First-principles data

* MoN (space group P6_3/mmc), neutral Mo monovacancy (site 2 of 2), 32-atom simulation cell, Mo-rich chemical potentials: PET-OMAD-S (machine-learned potential) defect formation energy 0.3 eV
* rock-salt BaS (space group Fm-3m), (110) surface, 11.4 Å film: BLYP+D3(BJ) calculated energy band gap 1.7 eV; vs experiment: bulk BaS (Fm-3m): band gap 3.81 eV (an indirect gap, at an unstated temperature)
* PtPdNi2Si2 (11-20) (space group P3m1), 3.9 Å thick film: r2SCAN electronic DOS in a window of about ±0.2 eV centered on the Fermi energy 0.656 states/eV per atom
* GeBiSbTe4 (space group R3m), ultrathin sheet, number of layers: 2: LDA calculated minimum vertical band gap 0.456 eV; vs experiment: bulk GeBiSbTe4 (trigonal, R-3m): band gap 0.2 eV